Cr2CoTe4, (001) slab, around 12 Å in thickness, indices relative to the ordered structure's axes, outermost Te exchanged for Se | DFT (r2SCAN) | net moment: 1.02 μB/atom
MnPd4Al5 [P4/mmm], (110) surface, 4.3 Å film | hybrid DFT (HSE06) | net moment: 0.43 μB/atom
PbAgPr [P63mc] | PBEsol+SOC (remark: not the ground state) | net moment: 0.70 μB/atom
Al2CoFe4(0001) surface [R-3m], d_slab = 5.8 Å | vdW-DF2 | net moment: 1.28 μB/atom
MnCo2Ga3 [P4/mmm], (110) surface, 7.8 Å film | DFT (PBEsol) | net moment: 0.59 μB/atom
Fe2GdB2(101) surface [I4/mmm], d_slab = 13.4 Å | DFT (r2SCAN) | net moment: 2.04 μB/atom
YFeF6 [C2/m], (100) surface, 7.9 Å film | HISS | net moment: 0.62 μB/atom
IrFe2 [Cmcm] | DFT (r2SCAN) (remark: not the ground state; doubtful) | net moment: 1.85 μB/atom
Ni2CoFe(11-20) surface [P-3m1], d_slab = 6.2 Å | hybrid DFT (HSE06) | net moment: 1.69 μB/atom
UIrSi3 [I4mm], (100) surface, 4.1 Å film | PBEsol+SOC | net moment: 0.31 μB/atom
MoCs2OF5 [I4mm] | DFT (r2SCAN) | net moment: 0.11 μB/atom
RuMnLaP2(100) surface [I-4m2], d_slab = 4.0 Å | DFT (PBEsol) | net moment: 0.40 μB/atom
V2Mn3Al [P4/mmm], (101) surface, 8.2 Å film | DFT (PBEsol) (remark: doubtful) | net moment: 0.53 μB/atom
MnK2H6(110) surface [Fm-3m], d_slab = 5.7 Å | hybrid DFT (HSE06) | net moment: 0.33 μB/atom
BiUTe [P4/nmm] | PBEsol+D4 | net moment: 0.89 μB/atom; vs experiment: saturation moment per atom = 0.7333 μB (single crystal, along c, 2 K, VSM magnetisation against field)
CrPdO4(100) surface [Cmmm], d_slab = 9.4 Å | TM | net moment: 0.21 μB/atom
Ir2CoZn [I-4m2], (100) surface, 3.7 Å film | DFT (LDA) | net moment: 0.29 μB/atom
Fe5Si(10-10) surface [P-3m1], d_slab = 10.2 Å | EV93 | net moment: 1.88 μB/atom
cesium hexafluoroosmate(V) [R-3m] | mBJ | net moment: 0.38 μB/atom
MnSr2O3Cl(100) surface [P4/nmm], d_slab = 5.8 Å | r2SCAN+rVV10 | net moment: 0.57 μB/atom
Mn2TaB4(010) surface [Immm], d_slab = 4.7 Å | hybrid DFT (HSE06) | net moment: 0.86 μB/atom
NiGeO3(0001) surface [R-3], d_slab = 9.1 Å | vdW-DF-cx | net moment: 0.40 μB/atom
CuFeHf2(110) surface [P4/mmm], d_slab = 4.4 Å | DFT (PBEsol) | net moment: 0.00 μB/atom
AgP2VS6 [P2/c] | rVV10 (remark: not the ground state) | net moment: 0.20 μB/atom
VZr3Se8 [R-3m] | vdW-DF | net moment: 0.10 μB/atom
Cs2NaCrF6 [Fm-3m], (110) surface, 6.1 Å film | LDA+U | net moment: 0.30 μB/atom
Cu4NiPtCo2(11-20) surface [P3m1], d_slab = 5.1 Å | HISS | net moment: 0.60 μB/atom
Ni2Fe [I4/mmm] | DFT (PBEsol) | net moment: 1.27 μB/atom; vs experiment: Ni2Fe (alloy, Fm-3m): saturation moment per atom = 1.444 μB (2 K, SQUID)
Ta4Ti3VFe4 [P2/m] | DFT (PBEsol) | net moment: 0.12 μB/atom
RuLi2Br6 [P-31m], 2D sheet, 1 monolayer | DFT (LDA) | net moment: 0.22 μB/atom
MnK2Cl4Br2(101) surface [I4/mmm], d_slab = 11.3 Å | hybrid DFT (HSE06) | net moment: 0.33 μB/atom
Co2SrPAs(100) surface [I4mm], d_slab = 7.6 Å | DFT (PBEsol) | net moment: 0.00 μB/atom